GdRbSeS (P2/m) was studied in HSE06, where its theoretical bandgap equals 2.6 eV.
rock-salt CaO (Fm-3m) was studied in MS0, where its theoretical bandgap equals 4.4 eV. When it is measured, the band gap is 7.09 eV (rock-salt).
HfTiCo2Pd2In2 (P4/nmm) (2 + 2 superlattice) was studied in PBEsol+DMFT, where its theoretical bandgap equals 0.0 eV.
Cu5Au5Sn2 (P21) (2 + 2 superlattice) was studied in PBEsol, where its theoretical bandgap equals 0.0 eV.
Within PBEsol, Ti$_{2}$ON (P$\bar{6}$2m) (1/1 superlattice) is found to have a theoretical bandgap of 0.0 eV.
Within r²SCANh, InSe (Pnnm) is found to have a theoretical bandgap of 1.7 eV. In the lab, InSe (phase not stated) shows a band gap of 1.3 eV (298 K, direct, bulk).
Sc2GaS (P63/mmc) was studied in r²SCAN, where its theoretical bandgap equals 0.0 eV.
Cu$_{3}$YAsP (P$\bar{3}$m1) (2/2 superlattice) was studied in HSE06, where its theoretical bandgap equals 0.0 eV.
t-zirconium oxide was studied in r²SCAN, where its theoretical bandgap equals 4.6 eV. When ZrO2 (P42/nmc) is measured, the band gap is 5.8 eV (tetragonal).
PbSeS (P4/mbm) (1/1 superlattice) was studied in N12-SX, where its theoretical bandgap equals 0.4 eV.
Within HSEsol, gallium(III) antimonide is found to have a theoretical bandgap of 0.7 eV. In experiments on it, the band gap is 0.68 eV (sphalerite, 298 K).
Within HSE06, Au$_{2}$SrBaSi$_{2}$ (P$\bar{6}$m2) (1/1 superlattice) is found to have a theoretical bandgap of 0.0 eV.
CuYMgAsP (P3m1) (2/2 superlattice) was studied in HSE06, where its theoretical bandgap equals 0.7 eV.
Within vdW-DF-cx, B1 yttrium mononitride (remark: doubtful: the gap is so narrow that the bands may be crossed or inverted) is found to have a theoretical bandgap of 0.1 eV. As measured, it has a band gap of 1.5 eV.
SnMgSbAs (Cc) was studied in HSE06, where its theoretical bandgap equals 1.0 eV.
Within HSE06, Zn$_{2}$SiGeP$_{2}$Sb$_{2}$ (P1) (3/3 superlattice) is found to have a theoretical bandgap of 1.4 eV.
Within GW (G0W0@r²SCAN), ZrSnO4 (P-4m2) (1 + 1 superlattice) is found to have a theoretical bandgap of 3.5 eV.
SnSeS (P-3m1) (4 + 4 superlattice) was studied in HSE06+D3, where its theoretical bandgap equals 1.4 eV. Experiment gives SnSeS (alloy, P-3m1) a band gap of 1.59 eV (nanostructure, diffuse reflectance).
Fe4Co2MnNi (Pmmm) (1 + 1 superlattice) was studied in WC (remark: doubtful), where its theoretical bandgap equals 0.0 eV.
Within HSE06, ZrSnGe2O8 (Cmmm) (2 + 2 superlattice) is found to have a theoretical bandgap of 3.6 eV.
ruthenium monocarbide (P$\bar{6}$m2) was studied in HSE06, where its theoretical bandgap equals 0.0 eV.
Within PBEsol, WNbC$_{2}$ (Pmc2$_{1}$) (4/4 superlattice) is found to have a theoretical bandgap of 0.0 eV.
Pt$_{3}$Fe$_{3}$Nb$_{2}$ (Pmmm) was studied in PBEsol+DMFT, where its theoretical bandgap equals 0.0 eV.
AgCuTh$_{2}$P$_{2}$O$_{2}$ (P$\bar{4}$m2) was studied in TPSS, where its theoretical bandgap equals 0.0 eV.